When scandium orthotantalate [P4̄m2] (pressure: 7.5 GPa) is calculated with GGA-PBE, the computed energy gap is 2.55 eV.

When Ba₂HfPbO₆ [P4/mmm] (uniaxial strain ∥ [001]: -1.2%) is calculated with HSE, the computed energy gap is 1.77 eV.

We ran optB88-vdW on Ti2Ta2NbVC6 [Amm2] and found that its computed energy gap is 0.00 eV.

When LaYCu2Sb4 [P4mm] (+2.4% uniaxial strain along [100], other dimensions held) is calculated with LDA, the computed energy gap is 0.00 eV.

We ran GW (G0W0@PBE) on 2H-WSSe (remark: doubtful) and found that its computed energy gap is 1.12 eV. Experimentally, WSSe (P3m1) has an optical gap of 1.9 eV (film, 1 layer, 0 K, photoluminescence).

When SnOS [P213] is calculated with PBE0@PBE, the computed energy gap is 1.56 eV.

When ordered Cd₀.₅Zn₀.₅S [P6₃mc] is calculated with GW (G0W0@PBE), the computed energy gap is 2.31 eV.

When YLuTa2O8 [P2] (-2.4% biaxial strain in the (010) plane) is calculated with HSE06@PBE, the computed energy gap is 6.00 eV.